According to DFT-HSE06, B3 Ca4 Cu1 N6 (Im-3m, #229) has a theoretical E_g of 2.08 eV. According to DFT-HSE06, Ag1 F7 Hf1 (P2_1, #4) has a theoretical E_g of 2.39 eV. At the r2SCAN+rVV10 level, F6 Li2 Sn1 (P-31m, #162) shows a theoretical E_g of 6.21 eV. According to DFT-HSE06, Ge1 Si15 (P1, #1) has a theoretical E_g of 1.12 eV. At the r2SCANh level, SrCu2SiSe4 (C2) shows a theoretical E_g of 1.91 eV. At the HSE06+D3 level, N1 O4 Y1 (C2/m, #12) shows a theoretical E_g of 5.23 eV. At the DFT-HSE06 level, Li3 Mg1 N3 Si1 (Pbca, #61) shows a theoretical E_g of 4.23 eV. According to r2SCAN+rVV10, wurtzite CdTe (P63mc) has a theoretical E_g of 1.23 eV. Measurements on CdTe (wurtzite, P63mc) find a band gap of 1.53 eV (nanostructure, micro-photoluminescence). According to HSEsol, Sr20O8(AsO3)5(AsO4)3 (P1) has a theoretical E_g of 4.38 eV. At the HSE06+D3 level, Cs3 S8 Tl1 W2 (Pc, #7) shows a theoretical E_g of 2.89 eV. According to DFT-HSE06, Hf1 I8 Zr1 (C2, #5) has a theoretical E_g of 2.74 eV. According to DFT-HSE06, Ga2 Hg1 O4 (Fd-3m, #227) has a theoretical E_g of 2.20 eV. At the r2SCAN+rVV10 level, Ge7 Si6 Sn2 (C222_1, #20) shows a theoretical E_g of 0.74 eV. According to DFT-r2SCAN, Y2Hf5O13 (P1) has a theoretical E_g of 4.94 eV. According to DFT-r2SCAN, Ca2HfO4 (P-62m) has a theoretical E_g of 3.65 eV. At the PBE0 level, CaMgW2O8 (P-4n2) shows a theoretical E_g of 7.19 eV. At the DFT-HSE06 level, O5 S1 Sn1 (C2/c, #15) shows a theoretical E_g of 4.94 eV. At the r2SCAN+U level, Hg1 Mn1 O12 Te3 (P2_1/c, #14) shows a theoretical E_g of 2.22 eV. According to DFT-HSE06, As2 Ca1 O6 (C2/c, #15) has a theoretical E_g of 5.20 eV. According to DD-r2SCANH, Al4 C7 Si4 (R-3m, #166) has a theoretical E_g of 1.96 eV. At the DFT-r2SCAN level, Bi1 Li12 Nb3 O16 (R3m, #160) shows a theoretical E_g of 3.17 eV. At the DFT-HSE06 level, orthorhombic MgGeN2 (Pna21) shows a theoretical E_g of 4.18 eV. When MgGeN2 (Pna21) is measured, the band gap is 4.28 eV (film, optical transmittance). At the DFT-HSE06 level, Ca1 O3 Ti1 (R3c, #161) shows a theoretical E_g of 4.46 eV. Measurements on Ca1 O3 Ti1 (Pnma) find a band gap of 3.4 eV (n-type). According to DFT-HSE06, BaCu4Se3 (Cmcm) has a theoretical E_g of 0.69 eV. According to DFT-HSE06, Ba1 Cl2 In2 O6 Sr3 (Pm, #6) has a theoretical E_g of 3.08 eV. According to DFT-HSE06, Mg1 O6 V2 (P-3, #147) has a theoretical E_g of 4.06 eV. At the G0W0 with spin-orbit coupling level, Al1 As1 F4 Hg3 S1 (P3m1, #156) shows a theoretical E_g of 1.87 eV. According to HSE06+D3, Ag1 Al1 Cd2 Te4 (I-4, #82) has a theoretical E_g of 1.83 eV. According to DFT-PBEsol, Ag4 Al3 Cd2 (R3m, #160) has a theoretical E_g of 0.00 eV. At the DFT-HSE06 level, CsTe2O6 (R-3m) shows a theoretical E_g of 1.52 eV. Measurements on CsTe2O6 (R-3m) find a band gap of 1.36 eV (powder, diffuse reflectance). According to r2SCAN+U, alpha-MoO3 (Pnma) has a theoretical E_g of 2.38 eV. Experimentally, MoO3 (Pnma) has a band gap of 3.2 eV (orthorhombic alpha-MoO3). According to DFT-HSE06, As1 B6 N4 (P3, #143) has a theoretical E_g of 0.00 eV.